crystal; symmetry; case; experiment; method; remark; result
NbAs; I41md; (100) surface, 6.9 Å film; -; SCAN; doubtful: it includes the strain energy of another functional's geometry; surface energy per unit area 2.36 J m-2
orthorhombic SrTiO3; Amm2, no. 38; -; -; PBEsol; -; "lattice parameter a 3.888 Å; lattice constant b 5.508 Å; cell length c 5.514 Å"
orthorhombic Cd2HgZnS2Se2; Aem2, no. 39; -; -; Stillinger-Weber (force field); -; V/N 25.0 Å3/atom
Sn3PbSe2Te2; I4/mmm; -; -; LDA; -; bulk elastic modulus 52 GPa
orthorhombic Si3C2Ge; Imm2, no. 44; (100) surface, 9.7 Å film; -; PBE; -; ionization energy 5.23 eV
RbCuBr3; Pbcn; (010) surface, 18.3 Å film; -; PBEsol; not the ground state; work function 4.92 eV
monoclinic Ni3In2Sb2; C2/m, no. 12; (001) surface, 9.9 Å film; -; r2SCAN; -; density of electronic states g(E) within roughly 0.2 eV on either side of the Fermi level 0.420 states/eV per atom
SnGe3C4; -; two-dimensional structure; -; PBE; -; enthalpy of formation 1.02 eV/atom
LaGa2; Imma; -; LaGa2 (P6/mmm): volume 23.71 Å³/atom (diffraction); vdW-DF-C09; -; V/N 22.4 Å3/atom
wurtzite SiGe; P63mc; (10-10) surface, 6.8 Å film, hydrogen-capped; -; PBE; -; ionization energy 4.57 eV
2H-MoS2; P63/mmc; neutral Mo interstitial, 24-atom cell, S-rich; -; MACE-MPA-0 (machine-learned potential); doubtful: it includes the strain energy of another functional's geometry; E_f 3.41 eV
Pd3P; Pnma; -; -; r2SCAN; -; enthalpy of formation -0.52 eV/atom